DFT results

Calculations on NaSc6Hf2N9 in P-6m2 (no spin) with r2SCAN yield a volume per atom of 11.8 Å³/atom.
Calculations on In15IrMo8O48 in Fmm2 with r²SCANh yield a volume per atom of 12.1 Å³/atom.
Calculations on Sr24AgSi7O8 in Pm with r²SCAN+rVV10 yield a volume per atom of 25.5 Å³/atom.
With r²SCAN+rVV10, we obtain for NaTa6Ni30Cu6Te6 in Cmmm a volume per atom of 14.6 Å³/atom.
Calculations on Pt3Si in Pnma with r2SCAN yield a volume per atom of 14.8 Å³/atom.
With r2SCAN, we obtain for KLaWO5 in P212121 a volume per atom of 17.3 Å³/atom.
With PBEsol, we obtain for Nb2CuZn2Al in C2/m a volume per atom of 14.3 Å³/atom.
With r2SCAN, we obtain for TaRhTe2 in P2/c a volume per atom of 25.6 Å³/atom.
With r²SCAN-L, we obtain for Cu7Au5 in C2/m a volume per atom of 14.4 Å³/atom.
Calculations on CsTa8Si2Te8 in P4/m (no spin) with r²SCAN+rVV10 yield a volume per atom of 27.0 Å³/atom.
With r²SCAN+rVV10, we obtain for Tl2WO4 in C2 a volume per atom of 18.9 Å³/atom.
With r²SCAN+U, we obtain for HgMnTe3O12 in P21/c a volume per atom of 13.8 Å³/atom.
Calculations on AgTiP2S6 in C2 with r²SCAN+rVV10 yield a volume per atom of 21.0 Å³/atom.
Calculations on Mg18GeSe6S13 in R3 with r²SCAN+rVV10 yield a volume per atom of 18.5 Å³/atom.
Calculations on LaRhSe3 in Pnma with r²SCAN+rVV10 yield a volume per atom of 22.0 Å³/atom.
Calculations on KAgHfTe2S in Pnma with r2SCAN yield a volume per atom of 28.0 Å³/atom.
Calculations on Cu19Sn20I in P-3m1 with r²SCAN+rVV10 yield a volume per atom of 19.2 Å³/atom.
With r2SCAN, we obtain for TiRe4Si5 in Cmmm a volume per atom of 13.3 Å³/atom.
With r²SCAN+rVV10, we obtain for BiIn2O3F3 in P2/c a volume per atom of 13.7 Å³/atom.
Calculations on Cr5S9 in R-3m with r2SCAN yield a volume per atom of 17.7 Å³/atom.
Calculations on Cs2La3Y3Ge5Se7 in P1 with r2SCAN yield a volume per atom of 31.3 Å³/atom.
Calculations on Ti3W in Fm-3m with r2SCAN yield a volume per atom of 16.5 Å³/atom.
Calculations on BaMn3Co8Sn3Sb2 in P4/mmm with r2SCAN yield a volume per atom of 16.3 Å³/atom.
Calculations on PaTa in P4/nmm with r2SCAN yield a volume per atom of 21.1 Å³/atom.
With r²SCAN+rVV10, we obtain for Mg8MoSn7Sb15Te in P1 a volume per atom of 34.0 Å³/atom.
Calculations on CdSnAs2 in Pbam with PBEsol yield a volume per atom of 28.6 Å³/atom.
With r²SCAN+rVV10, we obtain for Mg4W3Mo2N10H2 in P63/mmc a volume per atom of 9.2 Å³/atom.
Calculations on SrTiO3 in P63/mmc with r²SCAN+U+rVV10 yield a volume per atom of 12.3 Å³/atom. In the lab, SrTiO3 (Pm-3m) shows a volume of 11.85 Å³/atom (diffraction).
Calculations on LiCu2TaSe4 in P-42m with r2SCAN yield a volume per atom of 25.0 Å³/atom.
Calculations on Pt2AgHg2 in I4/mmm with PBEsol yield a volume per atom of 17.5 Å³/atom.
Calculations on Ba2SrSi4 in P42/mnm with r2SCAN yield a volume per atom of 29.9 Å³/atom.
With r2SCAN, we obtain for La7GaN4 in P4/mmm a volume per atom of 23.2 Å³/atom.